Computed values

When FePS (P2_1/c) is calculated with MACE-MPA-0 (machine-learned potential), the volume is 13.0 Å³/atom.
We ran HISS on AgPt2V (P4/mmm) and found that its volume is 14.9 Å³/atom.
We ran EAM (force field) on δ-Pd2Al3 (P-3m1) (+1% biaxial strain in the (11-20) plane) and found that its volume is 17.4 Å³/atom.
When zinc-blende ZnS (F-43m) is calculated with r2SCAN+D4, the volume is 19.3 Å³/atom. Measurements on ZnS (F-43m) find a volume of 20.51 Å³/atom (diffraction).
When Li6BiSb (Pmmn) (2 + 2 superlattice) is calculated with DFT-PBEsol, the volume is 17.7 Å³/atom.
When V2YLaO8 (I-4m2) is calculated with PET-OMAD-S (machine-learned potential), the volume is 14.2 Å³/atom.
We ran DFT-r2SCAN on NbO (Pm-3m) (pressurized to 2.5 GPa) and found that its volume is 12.4 Å³/atom. Experimentally, NbO (Pm-3m) at ambient pressure has a volume of 12.44 Å³/atom (diffraction).
When ZrTi4N4 (I4/m) (ε_biax = -3% in the (001) plane) is calculated with MACE-MPA-0 (machine-learned potential), the volume is 10.8 Å³/atom.
When Si5C3Ge2 (I-4m2) is calculated with DFT-PBEsol, the volume is 13.8 Å³/atom.
We ran MACE-MPA-0 (machine-learned potential) on YPdGa2 (R-3m) and found that its volume is 19.8 Å³/atom.
When InAg2Hf (P2/m) is calculated with DFT-HSE06, the volume is 20.1 Å³/atom.
When ordered Ti0.5Zr0.5SnAs (P4mm) is calculated with r2SCAN+D3(BJ)-ATM, the volume is 20.6 Å³/atom.
We ran PBE0-1/3 on ordered AlP0.4Sb0.6 (R3m) and found that its volume is 25.4 Å³/atom.
When Hg2Sn4Se5Te (P3m1) is calculated with DFT-r2SCAN, the volume is 26.7 Å³/atom.
We ran DFT-PBEsol on CdAl4As4S (R3m) (-0.5% biaxial strain in the (10-10) plane) and found that its volume is 23.0 Å³/atom.
When BiYLu2O6 (R3) is calculated with r2SCAN+rVV10, the volume is 14.3 Å³/atom.